{"compound": "In₂SiF₆", "space_group": "Fmmm, no. 69", "method": "r²SCAN+rVV10", "C11 [GPa]": 57.3, "C12 [GPa]": 2.3, "C13 [GPa]": 6.9, "C22 [GPa]": 71.4, "C23 [GPa]": 9.8, "C33 [GPa]": 24.3}
{"compound": "YScPd₄Zn₂", "space_group": "R3̄m, no. 166", "method": "r2SCAN", "wavelength of the dip in R(λ) [nm]": 450, "reflectance R(λ_dip) [%]": 35}
{"compound": "La₆Sn₂N", "space_group": "Fm3̄m, no. 225", "method": "r2SCAN", "maximum sphere-projected spin moment [μ_B]": 0.07}
{"compound": "Ca₃Cu₈Sn₄", "space_group": "P6₃mc, no. 186", "system": "119Sn Mössbauer resonance", "method": "r2SCAN", "mean isomer shift δ with respect to CaSnO₃ or SnO₂ [mm/s]": 1.66}
{"compound": "Rb₂TlCd₂F₇", "space_group": "I4/mmm, no. 139", "method": "r²SCAN shifted to the HSE06 gap", "index of refraction at 589 nm for light polarized perpendicular to the c-axis": 1.59, "refractive index along the c axis at 589 nm": 1.60}
{"compound": "TiIrTe₄", "space_group": "P2/m, no. 10", "method": "r²SCAN+rVV10", "CIE L*": 71, "colour parameter a*": 3, "b* (CIELAB color)": 1, "C* (CIELAB color)": 3}
{"compound": "In₂GaVO₆", "space_group": "R3, no. 146", "method": "HSE06", "computed Eg [eV]": 2.27}
{"compound": "KYHP₃O₁₀", "space_group": "P1̄, no. 2", "method": "HSE06", "computed minimum direct band gap [eV]": 7.54, "computed band gap in the presence of spin-orbit coupling [eV]": 7.47}
{"compound": "C8H14N4O6P2", "space_group": "P-1", "method": "r²SCAN+rVV10", "electron DOS effective mass [mₑ]": 3.8, "effective DOS Nc (T = 300 K) [cm⁻³]": 1.8e+20, "energy offset of the second conduction band from the first [eV]": 0.13, "hole effective mass [mₑ]": 8.6, "valence band DOS mass [mₑ]": 7.4, "effective density of states in the valence band at 300 K [cm⁻³]": 5e+20}
{"compound": "α-BeCl2", "space_group": "Ibam", "method": "r²SCAN+rVV10", "C11 [GPa]": 14.8, "C12 [GPa]": 8.6, "C13 [GPa]": 2.8, "C22 [GPa]": 15.8, "C23 [GPa]": 6.4, "C33 [GPa]": 77.3}
{"compound": "LiGdS₂", "space_group": "I4₁/amd, no. 141", "method": "r2SCAN", "computed Eg [eV]": 2.46}
{"compound": "Nb₂MoRu", "space_group": "P4/mmm, no. 123", "system": "99Ru Mössbauer resonance", "method": "r2SCAN", "isomer shift (IS) at the Ru site relative to Ru metal [mm/s]": -0.02, "signed quadrupole coupling constant (QCC) of Ru [mm/s]": -0.38, "Vzz at the Ru nucleus [×10²¹ V/m²]": -4.89, "ruthenium electric field gradient (EFG) asymmetry parameter": 0.00}
{"compound": "RbCuIn₂Br₈", "space_group": "R3̄, no. 148", "method": "HSE06", "computed minimum direct band gap [eV]": 2.58, "computed band gap in the presence of spin-orbit coupling [eV]": 2.54}
{"compound": "Ni₃PS", "space_group": "P2₁/m, no. 11", "method": "r2SCAN", "density of states at the Fermi energy [per eV per atom]": 0.77}
{"compound": "C₂H₆AlF₄N₅", "space_group": "Fdd2, no. 43", "experiment": "volume = 9.29 Å³/atom (293 K, diffraction)", "method": "r²SCAN+rVV10", "volume [A^3/atom]": 9.2}
{"compound": "Ba₃InAs₃", "space_group": "Pnma, no. 62", "method": "r²SCAN+rVV10 shifted to the HSE06 gap", "na(589 nm)": 3.60, "refractive index nb at 589 nm": 3.71, "refractive index along the c axis at 589 nm": 3.84}